Simulation summary

SnTaGe2 in Pmc21 by DFT-HSE06 => cell volume per atom 22.0 Å³/atom
Br₃IPt in C2/m by r²SCAN+D3(BJ) (remark: doubtful) => average electronic part of the relative permittivity 10.29, long-wavelength index of refraction (isotropic average) 3.208
Pb2SSe in C2/m, -1% biaxial strain in the (001) plane by PET-OMAD-S (machine-learned potential) => lowest optical phonon frequency at Γ (imaginary shown as negative) 39.86 cm-1
AgCdHgGaTe4 in I-4 by DFT-r2SCAN => hole effective mass mh* harmonically averaged over directions 0.153 m₀, frequency of the highest optical mode at Γ in the computed cell 192.9 cm-1, mixing energy relative to AgCd₂GaTe₄ and AgHg₂GaTe₄ in the I4̄2m structure 1.055 meV/atom
Nb4CN3 in P2/m by BLYP => E_form -1.10 eV atom⁻¹
AsB₄N₂P in R3m, +2.4% strain along [112̄0], no Poisson relaxation by DFT-HSE06 => calculated smallest valence-to-conduction band gap at the same k-point 1.340 eV, E_strained − E_unstrained 5.926 meV/atom, uniaxial stress (tension positive) 8.381 GPa
Zn7Se4S2Te in Cm by PET-OMAD-S (machine-learned potential) => bulk elastic modulus 63 GPa
N₂NbZr in P4/mmm by TM => cell volume per atom 11.3 Å³/atom
cesium hexabromotungstate(V) in R3̄m, biaxially strained by +4.5% in the (0001) plane, cell otherwise fixed by mBEEF => calculated band gap 0.00 eV
Au₂Ba₂Sn in C2/m by DFT-r2SCAN (remark: doubtful: two programs disagree under PBEsol) => unit-cell parameter b 9.617 Å
IrNiPdTa in I4̄m2 by DFT-PBEsol => lowest optical phonon frequency at Γ (imaginary shown as negative) 126.9 cm-1
GaInSb₂ in Pmm2 by PET-OMAD-S (machine-learned potential) => lowest optical phonon frequency at Γ (imaginary shown as negative) 28.29 cm-1
Au₃Zn in I4/mmm by vdW-DF3-opt2 => E_form -0.11 eV atom⁻¹
Cu₅Ir in R32 by PET-OMAD-S (machine-learned potential) => bulk elastic modulus 184 GPa
Al₃SiTa₂ in Fmmm by DFT-HSE06 => bulk elastic modulus 115 GPa
TaZr2TiN4 in Pmm2 by DFT-PBEsol => E_form -1.70 eV atom⁻¹
CuS in P63mc by DFT-r2SCAN => cell volume per atom 17.2 Å³/atom [measured: CuS (P63/mmc): volume 17.01 Å³/atom (diffraction)]
AlAs₂Ga₂N in Imm2 by DFT-r2SCAN => cell volume per atom 18.0 Å³/atom
Ni₄PdSc in F4̄3m by SevenNet-0 (machine-learned potential) => VRH shear modulus G 47.44 GPa, VRH-averaged elastic modulus E 131.2 GPa, elastic constant C11 240.5 GPa, elastic constant C12 159.3 GPa, elastic constant C44 52.66 GPa, Poisson's ratio (Voigt–Reuss–Hill average) 0.383
MgLaAuGe2 in I-4m2 by r²SCAN-L => calculated band gap 0.00 eV
Ag₂AlGaSe₂Te₂ in C2 by DFT-PBEsol => lowest optical phonon frequency at Γ (imaginary shown as negative) 23.76 cm-1
t-elemental selenium, under biaxial strain of -0.75% in the (101̄0) plane by HSE06+D3 => unit-cell edge length c 4.863 Å, density 4.447 g/cm³, average nearest-neighbor distance 2.346 Å, shortest Se nearest-neighbour distance 2.346 Å, longest Se bond length in the first coordination shell 2.347 Å [measured: unstrained Se (P3121): a = 4.366, c = 4.954 Å (powder, X-ray diffraction reference card); unstrained Se (gray (metallic), hexagonal, P3121): density 4.81 g/cm³ (293 K)]
Al₂GeSnSr₃ in Imm2 by DFT-HSE06 => lowest optical phonon frequency at Γ (imaginary shown as negative) 58.06 cm-1
MgP2 in I4122 by PET-OMAD-S (machine-learned potential) (remark: without LO-TO splitting) => highest phonon wavenumber at q = 0 (without LO–TO splitting) 431 cm-1
Mg₄S₂Se₃Zn in Imm2 by DFT-PBEsol => lowest optical phonon frequency at Γ (imaginary shown as negative) 48.64 cm-1
AuClF₂Rb in C2/m by DFT-r2SCAN => average distance between Rb and its 9 nearest neighbours 3.144 Å
Al3GaSb2Bi2 in Fmm2, -2% uniaxial strain along [010] by DFT-PBEsol => lowest optical phonon frequency at Γ (imaginary shown as negative) 44.59 cm-1
PbSiTi₁₀ in C2/m by DFT-HSE06 => cell volume per atom 17.1 Å³/atom
Ir₆MoZr in P4/mmm by MN15-L => calculated band gap 0.00 eV
Cd₄Se₃Te in R3m by DFT-PBEsol => E_form -0.51 eV atom⁻¹
Mg₃MnY₂ in P4/mmm by rMS-RPBEl (remark: doubtful: it relaxed to a cell whose proportions differ from the given one's by over 8%) => cell volume per atom 25.1 Å³/atom
TaTi₂W₃ in Cmmm by DFT-PBEsol (remark: without LO-TO splitting) => highest phonon wavenumber at q = 0 (without LO–TO splitting) 260 cm-1